Formula, Space group, System, Theory, Result, lab value
monoclinic Tl2Hg3Te4, No. 15, -, "HSE06 with spin-orbit coupling where it matters, over all directions", electron band mass 0.19 mₑ, -
(110)-oriented orthorhombic Sc2ZrO5 surface, No. 63, -, r2SCAN, ionisation energy 6.24 eV, -
monoclinic AlCrW2O8, No. 8, -, r2SCAN+U, theoretical density 7.68 g/cc; energy relative to competing phases 6 meV/atom, -
hexagonal Mn5Si3, -, -, r2SCAN, volume per atom 12.7 Å³ per atom, volume = 12.38 Å³/atom (diffraction)
orthorhombic NbCoB2, No. 62, -, r2SCAN, heat of formation -0.61 eV atom⁻¹, -
monoclinic Y2Ti2O7, No. 14, -, r2SCAN, volume per atom 14.5 Å³ per atom, "Y2Ti2O7 (Fd-3m): volume = 11.70 Å³/atom (293 K, diffraction)"
Mg4TeSe3, Pmn21, temperature: 300, r2SCAN+rVV10, c-axis lattice thermal conductivity at 300 K from the Boltzmann transport equation with r2SCAN 10.30 W m⁻¹ K⁻¹, -
orthorhombic ZnSnSbP, No. 24, -, HSE06, computed bandgap energy 0.51 eV, -